Computed values

Compound	Symmetry	System	Method	Result	measured
Nb2CSn MAX phase	P63/mmc	Pb substituting for Sn, 1 in 8	DFT (r2SCAN)	N(E) within ~0.4 eV of EF 0.466 states/eV per atom	-
galena (PbS)	-	-	WC	bulk modulus B0 59 GPa	bulk modulus = 58.6 GPa (295 K, Voigt-Reuss-Hill average of measured elastic constants)